First-principles data

| Compound | Symmetry | Case | Functional | Remark | Result | observed |
|---|---|---|---|---|---|---|
| Ca23CdZr4O32 | Cmmm | - | r2SCAN0 | - | formation energy -3.28 eV per atom | - |
| Aurivillius-phase La2Bi2Ti3O12 | - | - | r2SCAN | - | volume 12.7 Å³ per atom | - |
| CaIn | Pm-3m | - | r2SCAN+rVV10 | - | magnetic moment 0.00 μB per atom | - |
| VW3 | Fm-3m | - | PBEsol | - | calculated band gap 0.00 eV | - |
| Mg15BeSn16O48 | R3 | - | r2SCANh | - | calculated band gap 4.28 eV | - |
| PbNb2O6 (lead metaniobate) | C2/m | - | r2SCAN | - | formation energy -2.59 eV per atom | - |
| LuAuAl | Pnma | neutral Al vacancy | r2SCAN | - | change of the net moment by a vacancy 0.00 μB | - |
| Co2ZnGe | Fm-3m | - | r2SCAN+rVV10 | - | magnetic moment 0.00 μB per atom | - |
| Ba3Si4P6 | P21/m | - | r2SCAN | - | volume 24.4 Å³ per atom | volume = 23.99 Å³/atom (diffraction) |
| Ti5VC4 | C2/m | - | r2SCAN | - | formation energy -0.77 eV per atom | - |
| ErGaF6 | Fm-3m | - | r2SCAN+rVV10 | - | shear modulus 44 GPa; Young's modulus 115 GPa | - |
| PmAg4Cd(211) surface | F-43m | - | r2SCAN | - | surface energy 1.07 J/m² | - |
| chalcopyrite AgGaSe2 | I-42d | - | a search for surface states (r2SCAN) | may differ on a face or cut of like energy | calculated semilocal surface band gap 0.83 eV | - |
| Ta3Ni4 | I4/mmm | - | r2SCAN | - | volume 13.7 Å³ per atom | - |
| Ba2LuSbO6 | Fm-3m | - | r2SCAN+U ΔSCF, scaled to measurement | - | estimated energy of Ce³⁺'s lowest 4f-5d absorption 3.19 eV | - |
| CaVO2 | R-3m | - | r2SCAN | - | density 4.46 g/cm³; energy above competing phases 36 meV/atom; cohesive energy 5.83 eV/atom | - |
| Ir3S8 | R-3 | - | r2SCAN | - | formation energy -0.44 eV per atom | - |
| CuMg26Se27 | Fm-3m | - | r2SCAN | - | density 4.27 g/cm³; energy above competing phases 30 meV/atom; cohesive energy 3.56 eV/atom; states at Fermi level 0.11 per eV per atom | - |
| Ni6Zn5Al | C2/m | - | r2SCAN | - | volume 11.6 Å³ per atom | - |
| Ta2V3Os | R-3m | (01-12) surface | r2SCAN | - | surface energy 3.30 J/m² | - |
| Zr8O2N3(111) surface | C2/m | - | r2SCAN | - | surface energy 1.77 J/m² | - |
| V2TcRu | Fm-3m | (210) surface | r2SCAN | - | work function 4.03 eV | - |
| Ba2MgAsP | Cmc2_1 | - | HSE06 | - | calculated least direct gap 1.80 eV | - |
| orthorhombic platinum monogermanide(101) surface | - | - | r2SCAN+rVV10 | - | surface energy 1.43 J/m² | - |